crystal; space group; system; theory; remark; result; measured
alpha-Na2B4O7; #2; -; BLYP; -; V/N 12.2 Å^3/atom; volume 10.13 Å³/atom (diffraction)
perovskite KMgF3; #221; -; PBEsol, harmonic, on the crystal relaxed again in that; without LO-TO splitting; highest-frequency Γ mode without LO–TO splitting 461 1/cm; highest zone-centre phonon 457 cm⁻¹ (at room temperature, by far-infrared reflectivity, on a single crystal)
Pb2Nb2O3(SeO3)4; #15; on the r2SCAN structure; CAM-B3LYP; -; calculated band-gap energy 6.84 eV; Pb2Nb2O3(SeO3)4 (monoclinic): band gap 3.15 eV
NbI5; #2; on the r2SCAN+rVV10 structure; HSE06 with spin-orbit coupling; -; calculated band-gap energy 0.99 eV; NbI5 (phase not stated): band gap 1.0 eV